ε-Bi2O3 (#56); r²SCAN; bulk modulus: 28 GPa [measured: Bi2O3 (alpha, monoclinic, P21/c): bulk modulus 85.4 GPa (powder, 300 K, high-pressure synchrotron XRD)]
Mo4PdInN2 (P2/m), (001) surface; r²SCAN; surface energy: 0.89 J/m2